compound & theory & volume [Å³ per atom] & measured \\
\hline
rutile-type MgH2 & r2SCAN & 10.0 & volume 10.27 Å³/atom (diffraction) \\